Computed values

Crystal  Space group  System  Method  Remark  Result  measured
Cs2Te3  Cmc21  -  r2SCAN meta-GGA  -  V/N 47.1 Å³/atom  -
PtSn3S7Te  R3m  uniaxial ε_[0001] = +3%, ε⊥ = 0  HSE06 hybrid DFT  -  computed minimum direct band gap 1.257 eV; hole effective mass (harmonic mean over directions) 0.907 m_0; elastic strain energy 7.090 meV per atom; uniaxial normal stress (compression negative) 3.158 GPa  -
Al3PtAu2  P4/mmm  -  HSE06 hybrid DFT  -  ΔEf -0.54 eV/atom  -
PtCu4Co2Mn  Fmm2  -  MACE-MPA-0 (machine-learned potential)  -  bulk modulus B0 148 GPa  -
AgPd2Sr2  C2/c  -  HSE06 hybrid DFT  without LO-TO splitting  highest phonon wavenumber at q = 0 (without LO–TO splitting) 155 cm⁻¹  -
Ag2SrS2  I4/mmm  -  GGA-PBEsol  -  ΔEf -0.83 eV/atom  -
Au2Ca  P6/mmm  -  RPA@r2SCAN  -  ΔEf -0.65 eV/atom  -
2H-gallium phosphide  -  6 GPa  DD-RSH-CAM  -  computed minimum direct band gap 2.394 eV  GaP (P63mc): band gap = 2.19 eV (nanostructure, film, 10 K, photoluminescence excitation)
B1 hafnium nitride  -  +1.2% axial strain in the [111] direction  HSE06 hybrid DFT  -  DOS within ~0.2 eV of EF 0.265 states/eV per atom; average vF 12.28 10⁵ m/s; elastic strain energy 1.826 meV per atom; uniaxial normal stress (compression negative) 4.093 GPa  -
SrRhGaO6  P312  -  GGA-PBEsol  -  ΔEf -1.39 eV/atom  -
PtVS2Te2  P2/m  -  rev-vdW-DF2  -  magnetic moment 0.25 Bohr magnetons per atom  -
chalcopyrite AgAlS2  I-42d  -2% biaxial strain in the (100) plane  PET-OMat-S+D3(BJ) (machine-learned potential)  -  elastic strain energy 3.227 meV per atom; avg. in-plane stress (+ = tension) -1.249 GPa  -
V5Ni  P63/mmc  -  MACE-MPA-0 (machine-learned potential)  -  Voigt–Reuss–Hill shear modulus 41.34 GPa; Hill-averaged Young's modulus 112.4 GPa; elastic stiffness coefficient c11 195.0 GPa; elastic stiffness coefficient c12 96.91 GPa; elastic stiffness coefficient c13 113.5 GPa; elastic stiffness coefficient c33 165.6 GPa  -
BiSeI (bismuth selenoiodide)  P21/m  -  HSE06+D3(BJ)  -  computed minimum direct band gap 2.118 eV  BiSeI (Pnma): smallest direct gap = 1.39 eV (film, room-temperature photoluminescence peak)
Sn3Ag2Sr  P6/mmm  -  GGA-PBEsol  without LO-TO splitting  highest phonon wavenumber at q = 0 (without LO–TO splitting) 173 cm⁻¹  -
TiF3Cl  Pm-3m  -  LAK  -  computed Eg 0.00 eV  -
Ag2PbC2O6  P-3  -  r2SCAN+rVV10  -  V/N 14.0 Å³/atom  -
Zr6CuSn  Pm-3  +1% uniaxial strain along [111]  GGA-PBEsol  -  DOS within ~0.2 eV of EF 0.687 states/eV per atom; elastic strain energy 0.661 meV per atom; uniaxial normal stress (compression negative) 1.203 GPa  -
Sn2Cu4Sr  I4/mcm  ε_biax = +2.4% in the (001) plane, all other strains zero  r2SCAN meta-GGA  -  DOS within ~0.4 eV of EF 0.296 states/eV per atom; avg. in-plane stress (+ = tension) 3.919 GPa  -
GaHf3N2  Immm  -  revTPSS  -  DOS within ~0.2 eV of EF 0.281 states/eV per atom  -
ReCoAs2  P63/mmc  -  r2SCAN meta-GGA  -  V/N 14.7 Å³/atom  -
Co4Cu3  I4/mmm  -  GGA-PBEsol  -  lowest zone-centre optic mode frequency (negative when imaginary) 90.87 cm⁻¹  -
CoLa2CaSrTe2O12  R3  -  MACE-MPA-0 (machine-learned potential)  -  V/N 13.2 Å³/atom  -
Ru2Co3Mo3  Pmm2  -  SevenNet-l3i5 (machine-learned potential)  without LO-TO splitting  highest phonon wavenumber at q = 0 (without LO–TO splitting) 284 cm⁻¹  -